With r2SCAN+rVV10, we obtain for AlCO4 [P-1] an atomic volume of 12 Å^3/atom.

In the lab, Ti3Rh5 (Pbam) shows a volume of 14.24 Å³/atom (diffraction). Calculations on Ti3Rh5 [Pbam] with r2SCAN yield an atomic volume of 14 Å^3/atom.